DFT results

Q: What does HSE12s give for Ag₅ZnP [#123]?
A: The average DOS within approximately ±0.4 eV of the Fermi level is 0.233 states/eV per atom.

Task: estimate the SevenNet-0 (machine-learned potential) result for Sn4SbP2 [R-3m].
Answer: lowest ω_opt(Γ) (< 0 if imaginary) 42.93 cm⁻¹

Q: What does rVV10 give for Nb substituting for Ti in TiSnS2Se2 [P-3m1] (1 in 4)?
A: The substitution energy E_sub is 0.94 eV.

Q: What does PBEsol give for a neutral Cu interstitial in AgCu2SbS4 [I-42m] (32-atom cell, from the pure elements)?
A: The defect formation energy is 0.85 eV.

Task: estimate the r2SCAN+rVV10 result for the CsCoF₃ (11-20) surface [#194] (6.2 Å slab).
Answer: largest atomic spin magnetic moment 2.655 μ_B

Task: estimate the LDA result for Pt₆Zn₈Al [#148].
Answer: average DOS within approximately ±0.4 eV of the Fermi level 0.372 states/eV per atom

Q: What does r2SCAN give for Si substituting for N (site 1 of 8) in ScInN2 [R3m] (1 in 24) (remark: doubtful: the moment doesn't fit the electron count, so bands are partly filled on this k-mesh)?
A: The total magnetization of the cell is 0.840 μ_B and the largest atomic spin magnetic moment is 0.246 μ_B.

Task: estimate the r2SCAN result for LiIO₃ [#143].
Answer: unit-cell edge length a 5.460 Å and cell length c 5.109 Å

Task: estimate the r2SCAN result for a (100)-cut slab of Pd₄Au₄Bi (around 9 Å in thickness, indices relative to the ordered structure's axes, outermost Au exchanged for Cu).
Answer: average DOS within approximately ±0.2 eV of the Fermi level 0.508 states/eV per atom

Task: estimate the TASK result for the In₂GaPSb₂ (11-20) surface [#156] (8.7 Å slab).
Answer: computed E_gap 1.47 eV

Q: What does HSE06 give for the PdAuIn₂ (110) surface [#123] (9.4 Å slab)?
A: The average DOS within approximately ±0.2 eV of the Fermi level is 0.296 states/eV per atom.

Q: What does PBEsol give for the B2 KF (110) surface (9.0 Å slab)?
A: The computed smallest valence-to-conduction band gap at the same k-point is 4.772 eV.
In experiments on bulk KF (Fm-3m), the band gap is 10.8 eV.

Task: estimate the PBEsol result for V_Pt⁰ (7-fold site) in Ba₃Pt₇Cu₂ [#166] (36-atom simulation cell, with respect to the elemental phases).
Answer: defect formation energy 1.78 eV

Q: What does HSE06 give for V_Ga⁰ (next to 8 Ga, 2 Hf and 2 Zr) in HfZrGa₆ [#123] (simulation box of 32 atoms)?
A: The average DOS within approximately ±0.4 eV of the Fermi level is 0.317 states/eV per atom.

Task: estimate the MACE-MPA-0 (machine-learned potential) result for Ni12AgSn3 [P4/mmm].
Answer: ΔH_f -0.08 eV atom⁻¹

Q: What does PBEsol give for As substituting for P (next to 4 In) in In2AlN2P [Pm] (1 in 4)?
A: The average DOS within approximately ±0.4 eV of the Fermi level is 0.080 states/eV per atom.

Task: estimate the LDA result for the AuBi₂Sb (11-20) surface [#166] (10.7 Å slab).
Answer: E_vac − E_F 4.48 eV

Task: estimate the SOGGA result for NiBi₂O₆ [#136] (remark: doubtful).
Answer: largest atomic spin magnetic moment 0.816 μ_B

Q: What does LDA give for SrSeO4 [I41/a]?
A: The computed E_gap is 3.74 eV.

Q: What does r2SCAN+SOC give for V_Ge⁰ (10-fold site) in Ta₁₀Ge₅Si [#22] (32-atom simulation cell, with respect to the elemental phases) (remark: doubtful: it includes the strain energy of another functional's geometry)?
A: The defect formation energy is 3.69 eV.

Q: What does PBEsol give for Ba₂Ru₇O₁₈ [#2]?
A: The average DOS within approximately ±0.4 eV of the Fermi level is 0.628 states/eV per atom, the largest atomic spin magnetic moment is 0.000 μ_B and the spin polarization near E_F is -1.71 %.

Task: estimate the MACE-MPA-0 (machine-learned potential) result for Cs₂Rb₂K₄Pd₃PtTe₈ [#1].
Answer: ΔH_f -0.82 eV atom⁻¹

Q: What does r2SCAN give for the Co₃Pt (100) surface [#139] (3.6 Å slab)?
A: The average DOS within approximately ±0.2 eV of the Fermi level is 0.644 states/eV per atom, the spin polarization near E_F is -64.06 % and the largest atomic spin magnetic moment is 2.074 μ_B.

Task: estimate the r2SCAN result for Pd substituting for Ir in NbIr [P4/mmm] (1 in 16).
Answer: substitution energy E_sub 0.43 eV

Q: What does r2SCAN+rVV10+SOC give for the Ba₆Pt₂Au (10-10) surface [#162] (20.5 Å slab)?
A: The computed E_gap is 0.00 eV.

Task: estimate the r2SCAN+rVV10 result for Mg_Ag in FrAg₂CuSe₂ [#12] (1 out of 8) (remark: doubtful: the moment doesn't fit the electron count, so bands are partly filled on this k-mesh).
Answer: total magnetization of the cell 0.889 μ_B and largest atomic spin magnetic moment 0.093 μ_B

Q: What does HSE06 give for the BaPd₂GeAs (100) surface [#139] (6.6 Å slab) (remark: doubtful)?
A: The average DOS within approximately ±0.2 eV of the Fermi level is 0.373 states/eV per atom.

Task: estimate the r2SCAN+SOC result for the Mo₂Rh₂Pt₅ (100) surface [#12] (4.1 Å slab) (remark: doubtful: it includes the strain energy of another functional's geometry).
Answer: surface formation energy 2.37 J/m^2

Q: What does HSE06 give for the AuAgIn (110) surface [#107] (9.0 Å slab) (remark: doubtful)?
A: The E_vac − E_F is 4.24 eV.

Task: estimate the PBEsol result for FrAgS [#63].
Answer: cell volume per atom 34.3 A^3/atom

Task: estimate the PET-MAD-S 1.6 (machine-learned potential) result for Ru_Nb in A15 Nb₃Al (1 out of 24).
Answer: substitution energy E_sub -0.56 eV

Q: What does HSE12+SOC give for the Y₂ZnAl (110) surface [#123] (5.0 Å slab)?
A: The computed E_gap is 0.00 eV.